C15 YAl2, (001) in-plane biaxial strain of +1% by GGA-PBEsol → volume 20.2 Å³ per atom
CdGeTe2 (I4/mcm, tetragonal) by rev-vdW-DF2 → volume 28.0 Å³ per atom
LiMnCO4 (Pnma) by PBE+U → volume 11.9 Å³ per atom
Cu2CoSnS4 (I-42m, tetragonal) by SevenNet-0 (machine-learned potential) → volume 19.7 Å³ per atom [expt.: volume 19.63 Å³/atom (diffraction)]
CsKCa2As2 (Pmmm) by PET-MAD-S 1.6 (machine-learned potential) → volume 38.3 Å³ per atom
ordered Mg0.5Hg0.5S (R3m, rhombohedral), (0001) in-plane biaxial strain of -1.5% by vdW-DF-cx → volume 24.3 Å³ per atom
BaMnPAs (I4/mmm, tetragonal) by PET-OMat-S (machine-learned potential) → volume 22.1 Å³ per atom
ordered Ba0.5Sr0.5TiO3 (Fm-3m, cubic), (110) in-plane biaxial strain of -2.4% by rigid-ion Morse (force field) → volume 12.1 Å³ per atom
ordered Zr0.5Ti0.5O2 (P-4m2, tetragonal), pressurized to 2.5 GPa by PET-OMat-S (machine-learned potential) → volume 10.7 Å³ per atom
spinel MgTi2O4, (001) in-plane biaxial strain of -2.4% by GGA-PBEsol → volume 10.5 Å³ per atom
L1₁-ordered PtCu, (0001) in-plane biaxial strain of +0.5% by PET-OMAD-S (machine-learned potential) → volume 13.5 Å³ per atom
half-Heusler NbCoSn, (001) in-plane biaxial strain of +0.75% by GGA-PBEsol → volume 17.2 Å³ per atom [expt.: unstrained NbCoSn (F-43m): volume 17.53 Å³/atom (diffraction)]
Na2Cl3 (R-3c, rhombohedral) by GGA-PBEsol → volume 23.7 Å³ per atom
Sr3TiMoO7 (I4mm, tetragonal), -0.8% uniaxial deformation along [100] by GGA-PBEsol → volume 12.9 Å³ per atom
rhombohedral double perovskite Ba2BiSbO6 by GGA-PBEsol → volume 15.6 Å³ per atom [expt.: volume 15.66 Å³/atom (diffraction)]
YLuO3 (P3m1, trigonal) by r²SCAN → volume 13.1 Å³ per atom
B5AlN6 (R3, rhombohedral), -1% uniaxial deformation along [0001] by GGA-PBE → volume 6.6 Å³ per atom
LiW2O4 (Fd-3m, cubic), pressurized to 3 GPa by PET-OMAD-S (machine-learned potential) → volume 9.9 Å³ per atom
Ca2ZnMoO6 (I4/m) by GGA-PBEsol → volume 11.6 Å³ per atom
FeCo3 (P-3m1, trigonal), P-3m1 ordering, 25% unlike pairs by MEAM (force field) → volume 11.2 Å³ per atom
SrPbGe2O6 (P4/mmm) by GGA-PBEsol → volume 11.2 Å³ per atom
Cs3BrI2 (P4/mmm, tetragonal), (001) in-plane biaxial strain of +0.5% by MACE-MPA-0 (machine-learned potential) → volume 48.3 Å³ per atom
ordered GaTe0.5Se0.5 (P-6m2, hexagonal) by SevenNet-0+D3(BJ) (machine-learned potential) → volume 27.1 Å³ per atom
ordered Cd0.5Hg0.5S (R3m, rhombohedral), -0.5% uniaxial deformation along [11-20] by Stillinger-Weber (force field) → volume 24.9 Å³ per atom